Simulation summary

1. BaSr2Ti3O9 (P-3m1), F at the O position (FO) (site 2 of 2), 1 in every 18 substituted: HSE (remark: doubtful: the moment doesn't fit the electron count, so bands are partly filled on this k-mesh) theoretical widest band gap in the vicinity of the Fermi level 3.130 eV, theoretical energy of the lowest unoccupied state relative to the highest occupied state 0.000 eV, M_tot per cell 0.500 Bohr magnetons, maximum spin magnetic moment on a single atom 0.125 Bohr magnetons
2. WMoSeTe3 (P3m1), Sb at the Te position (SbTe) (site 3 of 3), 1 in every 12 substituted: rev-vdW-DF2 theoretical widest band gap in the vicinity of the Fermi level 0.527 eV, theoretical energy of the lowest unoccupied state relative to the highest occupied state 0.000 eV
3. ordered Al1.5Ga0.5O3 (R3), Ti at the Ga position (TiGa), 1 in every 4 substituted: r²SCAN theoretical widest band gap in the vicinity of the Fermi level 4.361 eV, theoretical energy of the lowest unoccupied state relative to the highest occupied state 0.000 eV [observed: Al1.5Ga0.5O3 (alloy, R-3c): band gap 7.88 eV (film, XPS energy-loss onset)]
4. Cd5S2SeTe2 (Cm), neutral antisite Se on the Te sublattice (SeTe) (site 1 of 2), supercell of 30 atoms: PBEsol0 theoretical widest band gap in the vicinity of the Fermi level 1.407 eV, theoretical energy of the lowest unoccupied state relative to the highest occupied state 1.407 eV
5. CuPt-ordered In0.5Ga0.5P (R3m), S at the P position (SP) (next to 1 P), 1 in every 14 substituted: GGA-PBEsol theoretical widest band gap in the vicinity of the Fermi level 0.383 eV, theoretical energy of the lowest unoccupied state relative to the highest occupied state 0.000 eV [observed: undoped In0.5Ga0.5P (CuPt-ordered, R3m): band gap 1.85 eV (298 K, ordered alloy, smallest gap observed)]
6. ordered Ga0.2Al0.8N (R3m), In at the Ga position (InGa), 1 in every 4 substituted: PBEsol0 theoretical widest band gap in the vicinity of the Fermi level 4.517 eV, theoretical energy of the lowest unoccupied state relative to the highest occupied state 4.517 eV
7. ordered In0.75Ga0.25S (P3m1), Sn at the In position (SnIn) (site 1 of 3), 1 in every 12 substituted: PBE+D3(BJ) (remark: doubtful) theoretical widest band gap in the vicinity of the Fermi level 0.564 eV
8. ordered InSe0.5S0.5, Br at the Se position (BrSe) in a sheet, 1 in every 9 substituted: WC theoretical widest band gap in the vicinity of the Fermi level 1.419 eV, theoretical energy of the lowest unoccupied state relative to the highest occupied state 0.000 eV
9. Ti12Si12C23As (P3m1): HSE06+D3(BJ) (remark: doubtful: the moment doesn't fit the electron count, so bands are partly filled on this k-mesh) theoretical widest band gap in the vicinity of the Fermi level 1.034 eV, theoretical energy of the lowest unoccupied state relative to the highest occupied state 0.000 eV, maximum spin magnetic moment on a single atom 0.086 Bohr magnetons
10. wurtzite SiC, Ge at the C position (GeC), 1 in every 18 substituted: GGA-PBE theoretical widest band gap in the vicinity of the Fermi level 1.817 eV, theoretical energy of the lowest unoccupied state relative to the highest occupied state 1.817 eV [observed: undoped SiC (2H, P63mc): band gap 3.2 eV]
11. ordered Hf0.75Zr0.25O2 (P1), neutral O vacancy (VO) (site 2 of 8), supercell of 24 atoms: HSE theoretical widest band gap in the vicinity of the Fermi level 3.278 eV, theoretical energy of the lowest unoccupied state relative to the highest occupied state 1.940 eV
12. rock-salt SrO, Cd at the Sr position (CdSr), 1 in every 16 substituted: GGA-PBEsol theoretical widest band gap in the vicinity of the Fermi level 2.866 eV, theoretical energy of the lowest unoccupied state relative to the highest occupied state 2.866 eV [observed: undoped SrO (Fm-3m): band gap 5.7 eV]
13. ordered Cd0.5Zn0.5Te (P-4m2), neutral antisite Te on the Cd sublattice (TeCd), supercell of 32 atoms: PBEsol0 (remark: doubtful: the step to a band edge, which was taken from another method's bands, may not hold here) theoretical widest band gap in the vicinity of the Fermi level 2.228 eV, theoretical energy of the lowest unoccupied state relative to the highest occupied state 2.228 eV
14. W2S3Se (Cm), P substituting for S (site 3 of 3), 1 in 18: rev-vdW-DF2 theoretical widest band gap in the vicinity of the Fermi level 0.812 eV, theoretical energy of the lowest unoccupied state relative to the highest occupied state 0.000 eV
15. Hf2ZrTiO8 (I-42m), neutral antisite Zr on the Hf sublattice (ZrHf), supercell of 24 atoms: PBE0 theoretical widest band gap in the vicinity of the Fermi level 5.784 eV, theoretical energy of the lowest unoccupied state relative to the highest occupied state 5.784 eV
16. GeSi2N4 (Pm), Sn at the Si position (SnSi) (site 4 of 4), 1 in every 8 substituted: GGA-PBEsol theoretical widest band gap in the vicinity of the Fermi level 2.893 eV, theoretical energy of the lowest unoccupied state relative to the highest occupied state 2.893 eV
17. MgCd2STe2 (I-4m2): GGA-PBE theoretical widest band gap in the vicinity of the Fermi level 1.066 eV, theoretical energy of the lowest unoccupied state relative to the highest occupied state 1.066 eV
18. ordered Sn0.25Si0.75O2 (Immm): PBE0@PBE theoretical widest band gap in the vicinity of the Fermi level 6.439 eV, theoretical energy of the lowest unoccupied state relative to the highest occupied state 6.439 eV
19. ordered Ge0.7Si0.3 (Cm), P at the Si position (PSi) (site 2 of 3), 1 in every 9 substituted: GFN1-xTB (tight binding) theoretical widest band gap in the vicinity of the Fermi level 0.236 eV, theoretical energy of the lowest unoccupied state relative to the highest occupied state 0.000 eV
20. Zn3SiGe2N6 (C2/m): r²SCAN theoretical widest band gap in the vicinity of the Fermi level 1.614 eV, theoretical energy of the lowest unoccupied state relative to the highest occupied state 1.614 eV
21. 3R-CuInO2, neutral antisite Cu on the In sublattice (CuIn), supercell of 28 atoms: r²SCAN theoretical widest band gap in the vicinity of the Fermi level 0.480 eV, theoretical energy of the lowest unoccupied state relative to the highest occupied state 0.278 eV
22. Ga2Al4PAs5 (P3m1), neutral antisite As on the Ga sublattice (AsGa) (site 1 of 2), supercell of 36 atoms: GGA-PBE theoretical widest band gap in the vicinity of the Fermi level 0.347 eV, theoretical energy of the lowest unoccupied state relative to the highest occupied state 0.347 eV
23. GeSi7 (P3m1), neutral Si vacancy (site 3 of 7), 32-atom cell: HSE theoretical widest band gap in the vicinity of the Fermi level 1.088 eV, theoretical energy of the lowest unoccupied state relative to the highest occupied state 1.088 eV
24. Cs2LiLuCl6 (Fm-3m): HSE06@PBE theoretical widest band gap in the vicinity of the Fermi level 6.857 eV, theoretical energy of the lowest unoccupied state relative to the highest occupied state 6.857 eV